Computed values

r2SCAN+D3(BJ) gives Mo2NbSnS8 (space group Amm2, no. 38) (ε_[001] = -0.8%, uniaxial) a near-Fermi-level density of states (DOS, window half-width ≈ 0.4 eV) of 0.369 states/eV per atom, an E_strain of 0.382 meV atom⁻¹ and a uniaxial normal stress (compression negative) of -0.911 GPa. PET-OMat-S (machine-learned potential) gives TiTaCo3Ni (space group R3m, no. 160) a volume of 12.5 Å³/atom. MACE-MPA-0 (machine-learned potential) gives KAgRuCl6 (space group P312, no. 149) a volume of 30.1 Å³/atom. r2SCAN0 gives BeZnSe2 (space group Cm, no. 8) (ε_[010] = +1.6%, uniaxial) a computed bandgap of 4.52 eV. HSE06 hybrid DFT predicts that Li8Ge (space group I4/mmm, no. 139) (remark: doubtful: it includes the strain energy of another functional's geometry) has a ΔHf of -0.14 eV atom⁻¹. r2SCAN meta-GGA predicts that ordered Cd0.8Mg0.2S0.8Te0.2 (space group Imm2, no. 44) (remark: without LO-TO splitting) has a highest phonon wavenumber at q = 0 (without LO–TO splitting) of 338 cm-1. DFT (PBEsol) gives B2PAs (space group P3m1, no. 156) ((0001) in-plane biaxial strain of +2.4%, no out-of-plane cell relaxation) an E_strain of 18.21 meV atom⁻¹ and an average of the two in-plane principal stresses (tension taken as positive) of 9.253 GPa. HSE06 hybrid DFT gives TiAg (space group I4_1/amd, no. 141) (remark: doubtful) a G_VRH of 40.97 GPa, an E_Hill of 108.7 GPa, a relative energy vs. the P4/mmm polymorph of -145.9 meV atom⁻¹, a Poisson's ratio νH in the Hill approximation of 0.327, a polycrystalline longitudinal elastic wave velocity vl of 4.639 km s⁻¹ and a transverse sound velocity vt of the polycrystalline aggregate of 2.353 km s⁻¹. PBEsol+SOC gives Ba3SiS4O (space group R3m, no. 160) a volume of 27.0 Å³/atom. r2SCAN meta-GGA predicts that PdSn3P4 (space group Fmm2, no. 42) has a volume of 24.1 Å³/atom. DFT (PBEsol) predicts that MoNbV2C3 (space group R3m) has a near-Fermi-level density of states (DOS, window half-width ≈ 0.2 eV) of 0.579 states/eV per atom. PET-OMat-S (machine-learned potential) gives NaAg2GeSi (space group I4mm) a compression modulus of 53 GPa. HSE06 hybrid DFT gives RuPtAg2Al4 (space group P4mm, no. 99) a ΔHf of -0.56 eV atom⁻¹. SevenNet-0 (machine-learned potential) predicts that Sn2GePb (space group I-42d, no. 122) (remark: without LO-TO splitting) has a highest phonon wavenumber at q = 0 (without LO–TO splitting) of 182 cm-1. TPSSh gives KTlCdSiS4 (space group I222, no. 23) a computed bandgap of 3.62 eV. PET-OMAD-S (machine-learned potential) gives Ag7Mg (space group Fmmm, no. 69) a volume of 16.8 Å³/atom. WC predicts that Ti4TaC5 (space group I4/m, no. 87) (at p = 15 GPa) has a near-Fermi-level density of states (DOS, window half-width ≈ 0.2 eV) of 0.218 states/eV per atom. rVV10 predicts that Si2H2Cl4 (space group P2_1/c, no. 14) (at p = 2 GPa) has a lowest Γ-point phonon frequency excluding acoustic modes (imaginary reported as negative) of 49.12 cm-1. rVV10 gives C16H8Br8GaS4Se8 (space group C2/c, no. 15) (ε_[001] = +1%, uniaxial) a near-Fermi-level density of states (DOS, window half-width ≈ 0.4 eV) of 0.073 states/eV per atom. MACE-MPA-0 (machine-learned potential) gives In4AlAs5 (space group Cm) (+1.5% biaxial strain in the (100) plane) a volume of 28.8 Å³/atom. AM05 gives ordered Mg0.25Hg0.75S (space group R3m, no. 160) ((0001) in-plane biaxial strain of +2.4%, no out-of-plane cell relaxation) a computed bandgap of 0.00 eV. DFT (PBEsol) gives FeCo9Pt2 (space group P3m1, no. 156) (+2% (11-20) biaxial strain) a near-Fermi-level density of states (DOS, window half-width ≈ 0.4 eV) of 0.978 states/eV per atom, a spin polarization near the Fermi level of -56.91 %, a largest atomic spin magnetic moment of 2.702 Bohr magnetons, an E_strain of 11.98 meV atom⁻¹ and an average of the two in-plane principal stresses (tension taken as positive) of 7.982 GPa. r2SCAN meta-GGA predicts that ScPt2Zn2 (space group P4/mmm, no. 123) (fixed LaPt2Zn2 cell) has a single-crystal elastic constant C33 of 207.0 GPa, a single-crystal elastic constant C44 of 1.22 GPa and a Poisson's ratio νH in the Hill approximation of 0.426. r2SCAN meta-GGA gives Ni2In-type calcium dihydride (space group P6_3/mmc, no. 194) (starting from the P63/mmc structure) a volume of 11.1 Å³/atom. In the lab, CaH2 (Pnma) shows a volume of 12.23 Å³/atom (293 K, diffraction).